Within r²SCAN+U+rVV10, monoclinic CoSeO3·H2O (No. 14) is found to have a mean atomic volume of 11 A^3/atom.
A random solid solution of ZnSnxGe1−xP2 (x = 0.875) (No. 122) was studied in r2SCAN, where its mean atomic volume equals 22 A^3/atom.
Within r2SCAN, a random solid solution of CrxTa1−xB2 (x = 0.5) (No. 191) is found to have a mean atomic volume of 9 A^3/atom.
rhombohedral YLa3O6 (No. 148) was studied in r2SCAN, where its mean atomic volume equals 18 A^3/atom.
A random solid solution of GaN1−xAsx (x = 0.073) (No. 216) was studied in r2SCAN, where its mean atomic volume equals 12 A^3/atom.
Within r2SCAN, La3Ti2O7 (I4/mmm) is found to have a mean atomic volume of 13 A^3/atom.
Within r²SCAN+rVV10, a random alloy of Pb0.633Cu0.367S (Fm-3m) (remark: The cell didn't keep the structure that is given, since its atoms moved up to 2.2 Å from their sites and it was strained by 5%, so its values are those of a distorted form) is found to have a mean atomic volume of 23 A^3/atom.
Within r²SCAN+rVV10, tetragonal Au2MgF12 (No. 115) is found to have a mean atomic volume of 15 A^3/atom.
A random solid solution of (CoxRh1−x)2MnSn (x = 0.25) (No. 225) was studied in r2SCAN, where its mean atomic volume equals 15 A^3/atom.
In experiments on VTaO5 (Pnma), the volume is 16.19 Å³/atom (diffraction). monoclinic VTaO5 (No. 14) was studied in r2SCAN, where its mean atomic volume equals 16 A^3/atom.
triclinic PbHI3 (No. 2) was studied in r²SCAN+rVV10, where its mean atomic volume equals 38 A^3/atom.
Cu2TiS3 (P21/m) was studied in r²SCAN+rVV10, where its mean atomic volume equals 18 A^3/atom.
BiIn2S4 (P4/nnc) was studied in r²SCAN+rVV10, where its mean atomic volume equals 27 A^3/atom.
Within r2SCAN, a random solid solution of CoSnZr (No. 140) is found to have a mean atomic volume of 18 A^3/atom.
Experiment gives BiO2 (P21/m) a volume of 23.80 Å³/atom (298 K, diffraction). tetragonal dibismuth tetroxide (No. 136) was studied in r2SCAN, where its mean atomic volume equals 15 A^3/atom.
Within r²SCAN+rVV10, monoclinic PtBa4N (No. 12) is found to have a mean atomic volume of 40 A^3/atom.